DFT results

P substituting for Sb in RbSbF3Br in P-1 (1 in 6) was studied in HSE06, where its length of lattice vector a equals 4.679 Å, its cell length b equals 7.952 Å, its unit-cell parameter c equals 8.901 Å, its average distance from the dopant site to its 3 nearest neighbors equals 1.592 Å and its relative change in mean atomic volume equals 0.761 %.
Experimentally, GaSe (P63/mmc) has a = 3.755 Å (β (GaS type), β assignment uncertain). Within r2SCAN+D3(BJ), 2H beta-gallium(II) selenide is found to have a length of lattice vector a of 3.755 Å and a unit-cell parameter c of 16.10 Å.
NaBeP in No. 194 was studied in r²SCAN, where its length of lattice vector a equals 3.678 Å and its unit-cell parameter c equals 8.736 Å.
Within r²SCAN, Nb substituting for Sc in LaSc2Ga2 in I4/mmm (1 in 10) is found to have a length of lattice vector a of 4.403 Å, a unit-cell parameter c of 12.32 Å, an average distance from the dopant site to its 8 nearest neighbors of 2.901 Å and a relative change in mean atomic volume of -1.406 %.
Within r²SCAN, Al₇P₆As in No. 160 is found to have a length of lattice vector a of 3.894 Å and a unit-cell parameter c of 66.77 Å.
Within r²SCAN, substitutional tungsten on the titanium site (W_Ti) in HfTiCu₂Ge₄ in No. 99 (1/4 substitution) is found to have a length of lattice vector a of 3.709 Å, a unit-cell parameter c of 8.965 Å, an average distance from the dopant site to its 12 nearest neighbors of 2.817 Å and a relative change in mean atomic volume of -0.581 %.
Substitutional tin on the platinum site (Sn_Pt) in fluorite-type PtIn₂ (doped with 12.5% tin) was studied in r²SCAN, where its length of lattice vector a equals 6.472 Å, its average distance from the dopant site to its 8 nearest neighbors equals 2.981 Å and its relative change in mean atomic volume equals 3.224 %.
Within r²SCAN, substitutional nickel on the tin site (Ni_Sn) in α-tin(II) sulfide (1/16 substitution) is found to have a length of lattice vector a of 11.34 Å, a cell length b of 3.918 Å, a unit-cell parameter c of 4.584 Å, an average distance from the dopant site to its 3 nearest neighbors of 2.218 Å and a relative change in mean atomic volume of -0.747 %.
Within HSE06, substitutional chlorine on the oxygen site (Cl_O) (site 2 of 6) in Ca₄LaB₃O₁₀ in No. 8 (1/20 substitution) is found to have a length of lattice vector a of 8.473 Å, a cell length b of 15.65 Å, a unit-cell parameter c of 3.723 Å, a mean distance between the dopant and the closest atom of 2.415 Å and a relative change in mean atomic volume of 4.050 %.
CoNi₄Cu₅ in No. 12 was studied in PBEsol, where its length of lattice vector a equals 12.69 Å, its cell length b equals 3.500 Å, its unit-cell parameter c equals 4.986 Å, its D_calc equals 9.380 g/cm3, its avg. NN distance rNN equals 2.450 Å and its conventional unit cell angle β equals 102.1 °.
Within PBEsol, a (10-11) film of Fe3AlGe (about 8 Å thick (on the ordered crystal's own axes)) is found to have a length of lattice vector a of 4.983 Å, a cell length b of 12.24 Å, an avg. NN distance rNN of 2.395 Å and a thickness t measured between outermost atomic centres of 7.443 Å.
Substitutional oxygen on the phosphorus site (O_P) in SrPdP in No. 109 (1/10 substitution) was studied in r²SCAN, where its length of lattice vector a equals 4.241 Å, its unit-cell parameter c equals 14.45 Å, its average distance from the dopant site to its 3 nearest neighbors equals 2.337 Å and its relative change in mean atomic volume equals -0.113 %.
Within PBEsol, Fe substituting for Co (site 3 of 5) in Ir2Rh3Co5 in P3m1 (20% Fe) is found to have a length of lattice vector a of 2.632 Å, a unit-cell parameter c of 20.64 Å, an average distance from the dopant site to its 12 nearest neighbors of 2.545 Å and a relative change in mean atomic volume of 0.593 %.
Within PBEsol, substitutional yttrium on the strontium site (Y_Sr) in cubic double perovskite strontium aluminum niobate (1/8 substitution) is found to have a length of lattice vector a of 7.745 Å, an average distance from the dopant site to its 12 nearest neighbors of 2.674 Å and a relative change in mean atomic volume of -0.777 %.
Within r²SCAN, substitutional tellurium on the copper site (Te_Cu) in chalcopyrite copper gallium disulfide in No. 122 (1/8 substitution) is found to have a length of lattice vector a of 5.377 Å, a unit-cell parameter c of 10.75 Å, an average distance from the dopant site to its 4 nearest neighbors of 2.683 Å and a relative change in mean atomic volume of 4.442 %.
Within PBEsol, a film with its surfaces parallel to the (100) planes of RhPt₅ (around 10 Å in thickness) is found to have a length of lattice vector a of 3.894 Å, a cell length b of 11.70 Å, an avg. NN distance rNN of 2.706 Å and a thickness t measured between outermost atomic centres of 7.672 Å.
Within r²SCAN, substitutional iron on the cobalt site (Fe_Co) (site 1 of 3) in Co₇B₃ in No. 186 (1/28 substitution) is found to have a length of lattice vector a of 6.965 Å, a unit-cell parameter c of 4.287 Å, an average distance from the dopant site to its 3 nearest neighbors of 2.046 Å and a relative change in mean atomic volume of 0.142 %.
CaMnF₆ in No. 149 was studied in r²SCAN, where its length of lattice vector a equals 5.074 Å and its unit-cell parameter c equals 4.845 Å.
Within r²SCAN, Hf substituting for Ag in hcp Ag in P63/mmc (1 in 36) is found to have a length of lattice vector a of 2.912 Å, a unit-cell parameter c of 4.750 Å, an average distance from the dopant site to its 12 nearest neighbors of 2.916 Å and a relative change in mean atomic volume of 0.486 %.
Within r²SCAN, substitutional germanium on the gallium site (Ge_Ga) in Mg₉InGa₂ in No. 123 (doped with 12.5% germanium) (remark: doubtful: the k-mesh, or the interpolation on it, may be too coarse) is found to have a length of lattice vector a of 4.382 Å and a unit-cell parameter c of 12.99 Å.
Substitutional boron on the carbon site (B_C) (site 4 of 4) in ordered Ta₀.₈₇₅Nb₀.₁₂₅C in No. 10 (1/16 substitution) was studied in r²SCAN, where its length of lattice vector a equals 5.479 Å, its cell length b equals 3.163 Å, its unit-cell parameter c equals 10.48 Å, its average distance from the dopant site to its 6 nearest neighbors equals 2.241 Å and its relative change in mean atomic volume equals 0.509 %.
YAu₂Al₄Si in No. 129 was studied in r²SCAN, where its length of lattice vector a equals 5.938 Å and its unit-cell parameter c equals 8.361 Å.
As measured, TaNO (P21/c) has a = 4.967, b = 5.035, c = 5.183 Å (baddeleyite (monoclinic), 300 K, powder XRD, on the paper's own axes). Within r²SCAN, baddeleyite-type TaNO is found to have a length of lattice vector a of 4.971 Å, a cell length b of 5.035 Å, a unit-cell parameter c of 5.186 Å and a conventional unit cell angle β of 99.63 °.
Within r²SCAN, Hf₃Rh₂NiGa₃ in No. 157 is found to have a length of lattice vector a of 7.137 Å and a unit-cell parameter c of 3.291 Å.
LaPt₄Ag in No. 216 was studied in r²SCAN, where its length of lattice vector a equals 7.637 Å.
Within r²SCAN, Sr4CaAl9 in R-3m is found to have a length of lattice vector a of 5.818 Å and a unit-cell parameter c of 35.58 Å.
Substitutional germanium on the gallium site (Ge_Ga) in Ba₃Zn₄Ga₂ in No. 12 (doped with 25% germanium) was studied in r²SCAN (remark: doubtful: the k-mesh, or the interpolation on it, may be too coarse), where its length of lattice vector a equals 12.57 Å, its cell length b equals 4.435 Å, its unit-cell parameter c equals 9.232 Å and its average distance from the dopant site to its 3 nearest neighbors equals 2.523 Å.
Substitutional hafnium on the tungsten site (Hf_W) (site 1 of 2) in Ta₂W₂Mo₃P₇ in No. 156 (1/8 substitution) was studied in PBEsol, where its length of lattice vector a equals 3.234 Å, its unit-cell parameter c equals 22.60 Å, its average distance from the dopant site to its 6 nearest neighbors equals 2.518 Å and its relative change in mean atomic volume equals 0.648 %.
Within r²SCAN, substitutional lithium on the zinc site (Li_Zn) in Nb₂CuZn₃ in No. 194 (1/18 substitution) is found to have a length of lattice vector a of 5.026 Å, a unit-cell parameter c of 7.918 Å, an average distance from the dopant site to its 12 nearest neighbors of 2.693 Å and a relative change in mean atomic volume of -0.159 %.
Within r²SCAN, Li₈TaO₆ in No. 148 is found to have a length of lattice vector a of 5.397 Å and a unit-cell parameter c of 15.31 Å.
In experiments on CoPSe (Pbca), a = 5.548, b = 5.659, c = 11.185 Å (cell quoted from ICSD 624624, on the paper's own axes) and the density is 6.39 g/cm³ (pararammelsbergite type, 298 K, X-ray density). Within r²SCAN, cobalt phosphoselenide in No. 61 is found to have a length of lattice vector a of 5.576 Å, a cell length b of 5.660 Å, a unit-cell parameter c of 11.19 Å, a D_calc of 6.352 g/cm3, an avg. NN distance rNN of 2.248 Å and a smallest interatomic separation of 2.209 Å.
Substitutional palladium on the iridium site (Pd_Ir) in Mg₃Y₃Ir₂Al in No. 157 (1/6 substitution) was studied in r²SCAN, where its length of lattice vector a equals 7.314 Å, its unit-cell parameter c equals 4.190 Å, its average distance from the dopant site to its 9 nearest neighbors equals 2.998 Å and its relative change in mean atomic volume equals 0.830 %.